Computed values

According to PET-OMat-S (machine-learned potential), Cu2S3SeSiSr in P1 ((001) biaxial strain, ε = +0.8%) has an average volume per atom of 21.8 Å³/atom. According to HSEsol, InSb in I41/amd (remark: doubtful: it relaxed to a cell whose proportions differ from the given one's by over 8%) has an average volume per atom of 25.8 Å³/atom. Experimentally, InSb (F-43m) has a volume of 33.98 Å³/atom (diffraction). According to HSE, TaRuNiCu in Pmmm (-2.4% biaxial strain in the (001) plane) has an average volume per atom of 12.8 Å³/atom. According to GGA-PBEsol, CuPS3 in P42/mnm (uniaxial [001] strain of +2.4%) has an average volume per atom of 20.4 Å³/atom.